DFT results

* δ-caesium lead iodide: rev-vdW-DF2 mean atomic volume 45 Å^3/atom [measured: volume 44.39 Å³/atom (293 K, diffraction)]
* R-phase BFO: r²SCAN+D3 mean atomic volume 12 Å^3/atom [measured: volume 12.36 Å³/atom (296 K, diffraction)]
* WAl4 (space group Cm, no. 8): vdW-DF-cx mean atomic volume 16 Å^3/atom
* KInSe2 (space group C2/c): PBEsol mean atomic volume 31 Å^3/atom [measured: volume 31.17 Å³/atom (diffraction)]
* thallium bismuth sulfide (space group R-3m, no. 166): MS2 mean atomic volume 27 Å^3/atom [measured: volume 26.59 Å³/atom (295 K, diffraction)]
* TlAgSe2 (space group P-31m, no. 162): vdW-DF3-opt2 mean atomic volume 28 Å^3/atom [measured: volume 28.01 Å³/atom (diffraction)]
* sodium lutetium sulfide (space group R-3m, no. 166): OFR2 mean atomic volume 21 Å^3/atom [measured: volume 21.69 Å³/atom (300 K, diffraction)]
* manganese(II) orthosilicate (space group Pnma, no. 62): B3LYP mean atomic volume 12 Å^3/atom [measured: volume 11.61 Å³/atom (diffraction)]
* scandium(III) chloride (space group R-3, no. 148): r²SCAN+D4 mean atomic volume 26 Å^3/atom [measured: volume 26.11 Å³/atom (293 K, diffraction)]
* antifluorite magnesium stannide: vdW-DF3-opt2 mean atomic volume 26 Å^3/atom [measured: volume 25.80 Å³/atom (diffraction)]
* caesium carbonate (space group P2_1/c, no. 14): LDA mean atomic volume 19 Å^3/atom [measured: volume 21.21 Å³/atom (diffraction)]
* Y5Si3 (space group P6_3/mcm, no. 193): revPBE mean atomic volume 25 Å^3/atom
* VCl3 (space group R-3): RPBE (remark: it relaxed far from the starting structure) mean atomic volume 31 Å^3/atom [measured: volume 22.62 Å³/atom (diffraction)]
* parawollastonite-type cadmium metasilicate: r²SCAN0 mean atomic volume 13 Å^3/atom [measured: volume 12.62 Å³/atom (293 K, diffraction)]
* tetragonal RDP: BLYP mean atomic volume 14 Å^3/atom [measured: RbH2PO4 (Fdd2): volume 13.04 Å³/atom (diffraction)]
* NaSmP2S6 (space group P21/c): optB86b-vdW mean atomic volume 22 Å^3/atom [measured: volume 21.80 Å³/atom (diffraction)]
* magnesia: HSE06 mean atomic volume 9 Å^3/atom [measured: volume 9.44 Å³/atom (diffraction)]
* HgCl (space group I4/mmm): LAK mean atomic volume 29 Å^3/atom [measured: volume 27.35 Å³/atom (diffraction)]
* Cs2HgSe2 (space group Pbam, no. 55): r²SCAN mean atomic volume 42 Å^3/atom [measured: volume 39.83 Å³/atom (100 K, diffraction)]
* Na2Ga2GeS6 (space group Fdd2): vdW-DF-cx mean atomic volume 23 Å^3/atom [measured: volume 23.31 Å³/atom (293 K, diffraction)]
* T′-Nd2CuO4 (space group I4/mmm): HSE06 mean atomic volume 14 Å^3/atom [measured: volume 13.45 Å³/atom (20 K, diffraction)]
* chromium(III) sulphate (space group R-3, no. 148): r²SCAN mean atomic volume 12 Å^3/atom [measured: volume 12.30 Å³/atom (diffraction)]
* cotunnite-type CaH2 (space group Pnma): r²SCAN0 mean atomic volume 12 Å^3/atom [measured: volume 12.25 Å³/atom (150 K, diffraction)]
* L12 PdCu3: MACE-MPA-0 (a learned potential that was trained on PBE), at its own relaxed structure and not DFT's mean atomic volume 13 Å^3/atom [measured: volume 12.56 Å³/atom (diffraction)]